We ran PBE+D3(BJ) on trigonal MoReS3Te (P3m1) and found that its mean atomic volume is 18 Å3/atom.
We ran rev-vdW-DF2 on hexagonal MoVSe4 (P-6m2) and found that its largest on-site spin moment is 0.787 μ_B.
We ran PET-MAD-S 1.6 (machine-learned potential) on trigonal niobium subcarbide (P-3m1) and found that its formation energy is -0.6 eV/atom. Experiment gives Nb2C (cph metal sublattice) a formation enthalpy of -0.673 eV/atom (298 K).
We ran LDA on c-boron nitride and found that its isotropic shear modulus μ (Hill approximation) is 405.4 GPa, its Young's modulus E in the Hill approximation is 912.2 GPa and its structural energy difference relative to the P-6m2 form is -64.05 meV atom⁻¹. As measured, BN (F-43m) has a shear modulus of 405 GPa (cubic (c-BN)) and a Young's modulus of 900 GPa (cubic).
We ran HSE06 on tetragonal ordered GaP0.5Sb0.5 (P-4m2) (on the lattice of Ga2AsSb) and found that its computed band-gap energy is 0.6 eV.
When orthorhombic AuAg3 (Cmmm) (+1.5% uniaxial strain along [001]) is calculated with LDA, the mean density of states in a window of roughly ±0.2 eV centred on EF is 0.282 states/eV per atom.
We ran SevenNet-0 (machine-learned potential) on cubic nickel indium sulfide (Fd-3m) (-1.5% uniaxial strain along [111]) and found that its E_strain is 1.220 meV atom⁻¹ and its uniaxial stress (tension positive) is -1.234 GPa.
We ran GGA-PBEsol on monoclinic ordered Sn0.3Ge0.4Si0.3 (Cm) (remark: doubtful: it relaxed to a cell whose proportions differ from the given one's by over 8%) and found that its lowest zone-centre optic mode frequency (negative when imaginary) is 32.99 cm⁻¹.
We ran WC on cubic AgAl3 (Pm-3m) and found that its mean atomic volume is 17 Å3/atom.
We ran GGA-PBEsol on tetragonal Pb2TiSnO6 (I4/m) (remark: doubtful: it includes the strain energy of another functional's geometry) and found that its formation energy is -1.9 eV/atom.
When orthorhombic ordered Cd0.75Hg0.25S0.5Se0.5 (Pmm2) (-1.5% biaxial strain in the (100) plane) is calculated with MACE-MPA-0 (machine-learned potential), the E_strain is 2.679 meV atom⁻¹ and the average in-plane normal stress (+ tensile, − compressive) is -1.005 GPa.
We ran PET-OMat-S (machine-learned potential) on Na2Al2SiSn (P4mm) and found that its formation energy is -0.1 eV/atom.
When Y2Mn2O7 (Fd-3m) is calculated with vdW-DF-cx (remark: doubtful: it includes the strain energy of another functional's geometry), the formation energy is -3.0 eV/atom.
When SnSi5 (P3m1) (-1.2% biaxial strain in the (0001) plane) is calculated with GGA-PBEsol, the mean atomic volume is 22 Å3/atom.
We ran r²SCAN on tetragonal Fe2Co3Ni3 (P-4m2) and found that its magnetic moment is 1.6 μB/atom.
We ran GGA-PBE on hexagonal InBeAs (P63/mmc) (on the lattice of LiBeAs) and found that its average nearest-neighbor distance is 2.418 Å and its mean In-site bond distance (CN = 12) is 2.893 Å.
When Nb2W5 (C2/m) is calculated with MACE-MPA-0 (machine-learned potential) (remark: without LO-TO splitting), the top zone-centre optical mode is 261 cm⁻¹.
We ran HSE06@PBE on rhombohedral ordered ZnSe0.5Te0.5 (R3m) and found that its computed band-gap energy is 1.4 eV. Experimentally, ZnSe0.5Te0.5 (alloy, F-43m) has a band gap of 2.12 eV.
We ran PBEsol+D3(BJ) on trigonal ordered Cd0.5Zn0.5Se (P3m1) and found that its computed band-gap energy is 0.6 eV. In the lab, Cd0.5Zn0.5Se (alloy, F-43m) shows a band gap of 2.1 eV (experimental value quoted from Adachi's 2009 compilation).
When WC-type molybdenum phosphide (-1.6% uniaxial strain along [0001]) is calculated with SevenNet-0 (machine-learned potential), the mean atomic volume is 15 Å3/atom. In the lab, unstrained MoP (P-6m2) shows a volume of 14.35 Å³/atom (diffraction).
When monoclinic ordered Na0.5Li0.5C (C2/c) (+1.5% biaxial strain in the (001) plane) is calculated with GGA-PBE, the computed minimum direct band gap is 3.520 eV.
We ran rev-vdW-DF2 on trigonal ordered GaTe0.25Se0.75 (P-3m1) (+2.25% shear strain between [11-20] and [0001]) and found that its E_strain is 0.346 meV atom⁻¹ and its shear component of the stress tensor is 0.192 GPa.
We ran GGA-PBEsol on hexagonal Pt3Pd3GeSi2 (P-62m) (+1.2% biaxial strain in the (0001) plane) and found that its mean density of states in a window of roughly ±0.2 eV centred on EF is 0.185 states/eV per atom.
We ran GGA-PBEsol on trigonal HfMo3N4 (P-3m1) (-1.5% biaxial strain in the (0001) plane) and found that its mean atomic volume is 10 Å3/atom.
When monoclinic ordered InGa0.5Al0.5O3 (Cm) is calculated with GGA-PBE, the CBM effective mass is 0.22 m0.
When GeSiO4 (P63) (-1% biaxial strain in the (0001) plane) is calculated with GGA-PBE, the harmonic mean of the directional hole effective masses is 2.158 m0, the E_strain is 0.873 meV atom⁻¹ and the average in-plane normal stress (+ tensile, − compressive) is -0.728 GPa.
When YSc2GaN4 (C2/m) is calculated with GGA-PBEsol, the mean atomic volume is 12 Å3/atom.
We ran GGA-PBEsol on hexagonal Li2AuP (P63/mmc) (+1.2% biaxial strain in the (0001) plane) and found that its cell parameter a is 4.282 Å, its c is 7.697 Å, its ρ is 6.570 g/cm³, its average nearest-neighbor distance is 2.510 Å, its minimum first-shell distance around Au is 2.472 Å and its d_max from Au to its first coordination shell is 2.472 Å.
We ran GGA-PBEsol on LuGaO3 (P3m1) (-3.6% biaxial strain in the (0001) plane) and found that its E_strain is 31.20 meV atom⁻¹ and its average in-plane normal stress (+ tensile, − compressive) is -11.88 GPa.
When trigonal Rb2PtC2 (P-3m1) is calculated with r²SCAN, the C33 is 315.5 GPa, the C44 is 5.62 GPa and the Poisson's ratio νH in the Hill approximation is 0.306.
When NaCrSe2 (R-3m) is calculated with PET-OMat-S (machine-learned potential) (remark: without LO-TO splitting), the top zone-centre optical mode is 256 cm⁻¹.
When hexagonal tantalum diselenide (P63/mmc) (+0.75% biaxial strain in the (0001) plane) is calculated with PBE+D3(BJ), the cell parameter a is 3.451 Å, the c is 12.66 Å, the ρ is 8.621 g/cm³, the average nearest-neighbor distance is 2.601 Å, the minimum first-shell distance around Se is 2.601 Å and the d_max from Se to its first coordination shell is 2.601 Å. In experiments on unstrained TaSe2 (2H, P63/mmc), a = 3.434, c = 12.692 Å and the density is 8.66 g/cm³.